{"formula": "Ba3V2O8", "sg": "R-3m", "case": "at 4 GPa", "lab value": "Ba3V2O8 (R-3m) at ambient pressure: band gap = 3.8 eV (powder, diffuse reflectance)", "xc": "r2SCAN meta-GGA", "computed direct band gap [eV]": 4.413}
{"formula": "ordered Sn₀.₁Ge₀.₉", "sg": "I4̄m2, no. 119", "lab value": "Sn0.1Ge0.9 (alloy, Fd-3m): smallest direct gap = 0.53 eV (film, 59 nm, 82 K, photovoltage spectroscopy)", "xc": "HISS", "remark": "doubtful", "computed direct band gap [eV]": 0.805}